## In2Se (diindium selenide) (P63/mmc, No. 194), P = 4 GPa
HSE06 results
calculated band gap: 0.0 eV

## wolframite-type manganese(II) molybdate, (001) biaxial strain, ε = -2.25%
r2SCAN+SOC results
net magnetization: 0.8 μB per atom

## Ge3 Nb1 O8 (Cmmm, No. 65), at the lattice parameters of Hf3NbO8
HSE06 results
calculated band gap: 0.0 eV

## Ga4AlBN6 (R3)
DD-RSH-CAM results
calculated direct gap Eg,dir: 4.554 eV

## Al2 As8 Ga5 In1 (C2, No. 5), P = 3 GPa
HSE06 results
volume: 23 Å3/atom

## Co3 Fe1 Sc2 (P63/mmc, No. 194)
r2SCAN results
remark: doubtful
volume: 14 Å3/atom

## Ru1 V5 (P4/mmm, No. 123)
SevenNet-0 (machine-learned potential) results
Hill shear modulus: 32.21 GPa
aggregate Young's modulus Y (VRH): 91.73 GPa
elastic stiffness c11: 263.3 GPa
elastic stiffness c12: 181.4 GPa
elastic stiffness c13: 166.0 GPa
elastic stiffness c33: 256.3 GPa

## Cr4 Mo2 V3 (P-3m1, No. 164), P = 20 GPa
PBEsol results
DOS near EF (about ±0.2 eV): 0.540 states/eV per atom

## Ag2 Fe1 O6 Se2 (R-3m, No. 166)
PBEsol+DMFT results
remark: not the ground state
largest lasting magnetic moment of any d shell in the paramagnetic regime: 3.835 μB
max. d-shell μ_inst: 3.862 μB

## ZnSnAs2 (zinc tin diarsenide) (Cm, No. 8)
PET-MAD-S 1.6 (machine-learned potential) results
volume: 25 Å3/atom
experiment: ZnSnAs2 (I-42d): volume 25.04 Å³/atom (diffraction)

## KHF2 (C2/m), on the lattice of TlHF2
LDA results
Debye temperature from elastic constants: 282.1 K

## Nb1 Sb1 Ti1 (P4/nmm, No. 129)
HSE06 results
wavenumber of the lowest-lying optical phonon at the Brillouin zone centre (negative if imaginary): 105.7 cm^-1

## Al4 Ga2 Lu1 P7 (Imm2, No. 44), P = 1 GPa
HSE06 results
calculated direct gap Eg,dir: 1.986 eV

## AgSnZnMnSe4 (C2), spins parallel
r2SCAN results
volume: 27 Å3/atom

## Ge1 Si3 Sr2 Zn4 (P-4m2, No. 115)
PBEsol results
DOS near EF (about ±0.2 eV): 0.188 states/eV per atom

## BaAu2GeS2Se2 (P21212)
mBEEF results
calculated direct gap Eg,dir: 1.291 eV

## MgB2O4 (magnesium metaborate) (I4/m, No. 87)
SevenNet-l3i5 (machine-learned potential) results
Hill shear modulus: 48.40 GPa
aggregate Young's modulus Y (VRH): 108.5 GPa
elastic stiffness c11: 120.5 GPa
elastic stiffness c12: -46.90 GPa
elastic stiffness c13: 4.79 GPa
elastic stiffness c33: 382.1 GPa

## La2GeCl2 (R-3m), +2.4% biaxial strain in the (0001) plane
rev-vdW-DF2 results
electron band mass: 0.43 mₑ

## La2 O7 Pt2 (Fd-3m, No. 227)
HISS results
calculated direct gap Eg,dir: 3.901 eV

## Ag1 Co2 Si4 (R-3m, No. 166)
PBEsol results
DOS near EF (about ±0.2 eV): 0.388 states/eV per atom
Hill shear modulus: 50.92 GPa
aggregate Young's modulus Y (VRH): 136.0 GPa
elastic stiffness c11: 222.1 GPa
elastic stiffness c12: 111.6 GPa
elastic stiffness c13: 65.51 GPa

## Ba1 F6 Mn2 (P-31m, No. 162), parallel spins
HSE06 results
net magnetization: 1.1 μB per atom

## Mg4CuGa (I422), at 4 GPa
r2SCAN results
power reflection coefficient at 589 nm: 78.86 %
refractive index n (λ = 589 nm): 1.774
imaginary part of the refractive index at 589 nm: 5.087
refractive index n (λ = 193 nm): 0.380
imaginary part of the refractive index at 193 nm: 1.729

## Al1 Fe4 Hf3 (R-3m, No. 166)
PBEsol results
E_f: -0.4 eV per atom

## Cs2ZnSi (Cmcm)
HSEsol+SOC results
electron band mass: 0.49 mₑ